Simulation summary

Compound; Space group; System; Method; Remark; Result; lab value
B2 TiCo; Pm-3m; -; RPBE; -; ΔEf -0.4 eV atom⁻¹; formation enthalpy -82.6 kJ/mol, or -0.428 eV/atom (298 K, direct synthesis calorimetry)
rock-salt europium sulfide; -; -; rVV10; -; atomic volume 25 Å³ per atom; volume 26.58 Å³/atom (diffraction)
cobalt monoboride; Pnma; -; r2SCAN meta-GGA; -; "unit-cell edge length a 5.114 Å; length of lattice vector b 3.044 Å; cell length c 3.881 Å"; a = 5.243, b = 3.037, c = 3.948 Å (diffraction, on the paper's own axes)
wurtzite-stannite copper cadmium germanium sulfide; -; -; B3LYP; -; calculated minimum direct energy gap 1.76 eV; band gap 2.05 eV (orthorhombic)
lithium gallium selenide; Pna21; structure relaxed at the r²SCAN level; QSGW with the vertex; -; calculated band gap 4.0 eV; band gap 3.3 eV (powder, diffuse reflectance)
tetragonal bismuth oxychloride; P4/nmm; -; BEEF-vdW; -; calculated band gap 2.7 eV; band gap 3.4 eV (optical gap)
Na2IrO3; C2/m; -; revTPSS; -; ΔEf -1.2 eV atom⁻¹; -
palladium(II) selenide; P42/mbc; -; DFT (PBE); -; ΔEf -0.3 eV atom⁻¹; -
triclinic copper tungstate; P-1; -; RPBE, Reuss's bound, as under hydrostatic pressure; it relaxed far from the starting structure; incompressibility 14 GPa; bulk modulus 139 GPa
Bi2MnTe4; R-3m; -; RPBE; it relaxed far from the starting structure; atomic volume 40 Å³ per atom; volume 31.69 Å³/atom (diffraction)
orthorhombic molybdenum trioxide; -; -; DFT-LDA; without LO-TO splitting; maximum zone-center phonon frequency (no LO-TO splitting) 1045 cm⁻¹; highest zone-centre phonon 995 cm⁻¹ (α, orthorhombic, powder, Raman-active modes only, Raman scattering)
beryllium carbide; Fm-3m; -; HSE06 hybrid DFT; -; atomic volume 7 Å³ per atom; volume 6.77 Å³/atom (diffraction)